Computed values

With GGA-PBE, we obtain for the orthorhombic Al2AsP (010) surface [Pmc2_1] (6.8 Å film) a calculated energy gap of 1.41 eV.
Calculations on cubic Co4C [Pm-3m] with DFT-LDA yield a calculated energy gap of 0.00 eV.
With HSE06 hybrid DFT, we obtain for the wurtzite MgO (10-10) surface (11.4 Å film) a calculated energy gap of 4.35 eV. In the lab, bulk MgO (Fm-3m) shows a band gap of 7.8 eV.
With vdW-DF-C09, we obtain for monoclinic HfSnS2Se2 [Pm] a calculated energy gap of 0.00 eV.
With rev-vdW-DF2, we obtain for a sheet of monoclinic MnNiCl2I2 [Cm] (1 layer) a calculated energy gap of 0.00 eV.
Calculations on the rock-salt KF (001) surface (16.3 Å film) with HSE06@PBE yield a calculated energy gap of 7.11 eV. In experiments on bulk KF (Fm-3m), the band gap is 10.8 eV.
With HSE03, we obtain for the (100) surface of Al6P3As2Sb [C2] (12.0 Å film) a calculated energy gap of 1.32 eV.
With HSE06@PBE, we obtain for the (100) surface of In3P2As [I-4m2] (6.3 Å film) a calculated energy gap of 1.04 eV.
Calculations on the orthorhombic SiGe (100) surface [Imm2] (3.9 Å film, hydrogen-capped) with HSE06@PBE yield a calculated energy gap of 2.86 eV. In the lab, Si0.5Ge0.5 (alloy, amorphous) shows an optical gap of 1.45 eV (film, hydrogenated a-Si,Ge:H, about 50 at.% Ge, glow discharge, Tauc plot).
With HSE06@PBE, we obtain for a (110) film of CdTe (about 12 Å thick, with Se for the outermost Te) a calculated energy gap of 1.57 eV.
Calculations on cubic AlSb [F-43m] with RPBE+D3 yield a calculated energy gap of 1.33 eV. As measured, AlSb (F-43m) has a band gap of 1.58 eV (sphalerite, 300 K, indirect).
Calculations on tetragonal SrCaHgSn [I-4m2] with HSE06@PBE yield a calculated energy gap of 0.48 eV.